First-principles data

Mn2FeRh3 intermetallic (P4/mmm)
functional: r²SCAN
shear modulus: 91.3 GPa
Young's modulus: 236 GPa
Poisson ratio: 0.29
density: 9.52 g/cm³
hydrostatic bulk modulus: 192 GPa
universal anisotropy index: 0.09

Mg2Pd2Sn (P4/mbm)
functional: r²SCAN
nearest neighbours (Mg–Pd): 2.70 Å
nearest neighbours (Pd–Sn): 2.81 Å

sodium strontium osmium oxide (NaSr2OsO6) (P2_1/c)
functional: r²SCAN
computed whole band gap of the insulating spin: 1.77 eV

BaCoWO6 (C2)
functional: r²SCAN with spin–orbit coupling
magnetic anisotropy constant: 0.26 MJ/m³
magnetic anisotropy energy: 0.21 meV per magnetic atom

Pd2Cu3 intermetallic (P4/mmm)
functional: r²SCAN
colour CIELAB (L*): 83
colour CIELAB (a*): 0.00
colour CIELAB (b*): 5
colour CIELAB (C*): 5

Sr2CuNpO6 (C2/m), 237Np Mössbauer spectrum
functional: r²SCAN
isomer shift against NpAl2 (Np): -61 mm/s

BiNSbSr4 (Cmcm)
functional: r²SCAN+rVV10
site moments (N): 0.21 μB

lithium zirconium fluoride (Li3Zr4F19) (P-1)
functional: r²SCAN with spin–orbit coupling
valence spin splitting: 0.00 meV
valence spin splitting coefficient α: 0.00 eV Å
conduction spin splitting: 0.00 meV
conduction spin splitting coefficient α: 0.00 eV Å

PrNiO3 (Pnma)
functional: r²SCAN+U
volume: 11.2 Å³ per atom
lab value: volume 11.09 Å³/atom (diffraction)

barium magnesium platinum antimonide (Ba2MgPt3Sb4) (P-4m2)
functional: r²SCAN+rVV10
formation energy: -0.90 eV per atom

Pd7PtCu4 intermetallic (P-1)
functional: r²SCAN
plasma frequency: 4.15 eV
rms Fermi velocity: 2.83 ×10⁵ m/s
resistivity times mean free path: 9.94 ×10⁻¹⁶ Ω m²
lowest plasma frequency: 3.60 eV
highest plasma frequency: 4.83 eV
resistivity times mean free path along best axis: 7.62 ×10⁻¹⁶ Ω m²

t-elemental selenium
functional: r²SCAN+rVV10
electron density of states mass: 0.38 m_e
effective density of conduction states at 300 K: 5.8e+18 per cm³
distance to the next conduction band: 1.69 eV
hole mass: 0.41 m_e
hole density of states mass: 3.2 m_e
effective density of valence states at 300 K: 1.5e+20 per cm³
lab value: hole mass 1.4 m_e (trigonal, density-of-states)